DFT results

crystal, space group, expt., theory, result
LaSe2F, Imma, -, r2SCAN+rVV10, ΔH_f -2.3 eV/atom
WCoB, Pnma, volume 10.20 Å³/atom (diffraction), r2SCAN, average volume per atom 10 Å³ per atom